formula, symmetry, system, functional, calculated band gap [eV], experiment
wurtzite InSb, -, -, WC, 0.00, InSb (F-43m): band gap 0.16 eV
Cs2NaGaBr6, Fm-3m, -, DD-r2SCANH, 4.12, -
Sc2TiN3, P-3m1, on the lattice of Sc2HfN3, PBEsol+DMFT, 0.00, -
Zn2Ag2Sr, I4/mmm, -, sX-LDA, 0.00, -
Pt3NiRu4P4, P-43m, -, HSEsol, 0.00, -
NbIr, P4/mmm, -, GGA-PBEsol, 0.00, "NbIr (phase not stated): band gap 0 eV (a metal, no gap)"
V2SSe2Te, P3m1, -, HSE06+D3(BJ), 0.00, -
Zn4Cd3Se7, R3m, +2% (0001) biaxial strain, HSE, 1.71, -
VNbO5, Pmn21, -, rVV10, 1.67, -
Al2BaSiSe6, P1, -1.2% (010) biaxial strain, HSE, 3.21, -
Hg3BeTeS3, R3m, -, HSE, 1.21, -
GaLaOTe2, Pca21, -, GAM, 0.52, -
InCuSc, P63/mmc, -, LDA (VWN), 0.00, -
AlSrSi, P4/nmm, -, rev-vdW-DF2, 0.00, "AlSrSi (phase not stated): band gap 0 eV (a metal, no gap)"
SnGaBa2, Amm2, -, HSE, 0.00, -
AlSiTe3, C2/m, -, TASK, 2.14, -